[DFT (r2SCAN)] Li16Cu5Al11 [F-43m]: shear modulus = 43 GPa, elastic modulus = 102 GPa
[r2SCANh] chalcopyrite zinc silicon diarsenide [I-42d]: theoretical band gap = 1.86 eV [lab value: band gap 1.7 eV]
[HSE06, on the structure from r2SCAN] YHf3O3N3 [R-3]: ε_∞ (HSE06) = 5.32
[r2SCAN+rVV10] Pb3Bi3InTe8(10-11) surface [R-3m]: γ_surf = 0.28 J/m²
[hybrid DFT (HSE06)] wurtzite beryllium telluride: theoretical minimum vertical gap between the valence and conduction bands = 3.53 eV [lab value: BeTe (F-43m): smallest direct gap 4.2 eV]
[DFT (r2SCAN)] magnesium telluride (MgTe) [P-6m2]: net magnetization = 0.00 μ_B/atom
[DFT (r2SCAN)] NaW2N3 [R-3m]: net magnetization = 0.00 μ_B/atom
[r2SCAN+rVV10] Sb2Te2S [R-3m]: shear modulus = 20 GPa, elastic modulus = 49 GPa
[DFT (r2SCAN)] ZrNb10N [P4/nmm]: shear modulus = 34 GPa, elastic modulus = 96 GPa
[DFT (r2SCAN)] CsCu3S2 [P-3m1]: net magnetization = 0.00 μ_B/atom
[hybrid DFT (HSE06)] CsAlSn4Ge [I-4m2]: theoretical band gap = 0.00 eV
[hybrid DFT (HSE06)] CuAlSi2As4 [I-4]: theoretical minimum vertical gap between the valence and conduction bands = 1.41 eV
[DFT (r2SCAN)] Cs2Hf6O13 [C2/m], temperature: 300: lattice thermal conductivity along the most conductive direction at room temperature (BTE, r2SCAN) = 7.09 W/(m K), isotope-pure κ_ph at room temperature, averaged over directions (BTE, r2SCAN) = 4.78 W/(m K), relative weight of four-phonon processes in the scattering of heat-conducting phonons at room temperature (r2SCAN Boltzmann transport) = 5.3 %, r2SCAN BTE mean free path Λ_50 at 50% thermal conductivity accumulation at room temperature = 31.5 nm, lattice thermal conductivity along the a axis at room temperature from the Boltzmann transport equation with r2SCAN = 2.84 W/(m K), r2SCAN lattice thermal conductivity κ_L in the b direction at room temperature from the phonon Boltzmann equation = 7.09 W/(m K)
[Ziman's formula (on r2SCAN's electron-phonon coupling, with PBEsol's spin-orbit correction)] TaNb2Mo3 [P-3m1], spin-orbit: if heavy: r2SCAN phonon-limited temperature coefficient of resistivity α at room temperature with any correction for spin-orbit coupling = 0.376 % per K
[a fit to the RPA's screening (on r2SCAN's bands)] BeAl2SiN4 [I-4]: inverse screening length μ = 1.44 Å⁻¹
[Boltzmann transport with scattering in proportion to the density of states (r2SCAN's bands fitted to HSE06's, with spin-orbit coupling)] HgTe [F-43m]: thermopower of the undoped material at room temperature with DOS-proportional scattering = -75 uV/K, Seebeck coefficient α at room temperature for 10²⁰ cm⁻³ hole doping with relaxation time τ ∝ 1/DOS = 38 uV/K